DFT results

Crystal; Space group; System; Functional; Remark; Result; experiment
t-elemental selenium; -; (0001) in-plane biaxial strain of -3%; rev-vdW-DF2; doubtful: two programs disagree under rev-vdW-DF2; calculated minimum direct band gap 0.305 eV; unstrained Se (P3221): smallest direct gap = 1.95 eV (at an unstated temperature)
MnAgF6; #148; in the ReAgF6 lattice; GGA-PBEsol; -; spin polarization around the Fermi energy 97.13 %; -
Ag2TeI6; #162; -; DFT-LDA; -; E_f -0.48 eV/atom; -
InGa2AlSb4; #82; +1% [110] uniaxial strain; HSE; -; calculated electronic band gap 0.91 eV; -
chalcopyrite cadmium germanium diphosphide; #122; (001) in-plane biaxial strain of -0.5%; r²SCAN; -; lowest ω_opt(Γ) (< 0 if imaginary) 64.48 cm-1; -
SrPt4In; #216; -; PET-OMat-S (machine-learned potential); -; E_f -0.63 eV/atom; -
CaCu2; #74; -; SG4; -; lowest ω_opt(Γ) (< 0 if imaginary) 100.1 cm-1; -
ScIr2Ga2; #139; in the LaIr2Ga2 lattice; HSE; without LO-TO splitting; highest Γ-point phonon frequency 236 cm-1; -
Heusler FeCo2Ge; Fm-3m; -; MS0; -; magnetization M 1.50 μB per atom; saturation moment per atom = 1.435 μB (full-Heusler)
Ba4SiGeO8; #31; P = 16 GPa; HSE; without LO-TO splitting; highest Γ-point phonon frequency 992 cm-1; -
Mg4Ta2O9; #176; -; GGA-PBEsol; -; volume per atom 11.1 Å^3/atom; Mg4Ta2O9 (P-3c1): volume = 10.82 Å³/atom (diffraction)
Rb2InScS4; #164; -; GGA-PBEsol; -; E_f -1.35 eV/atom; -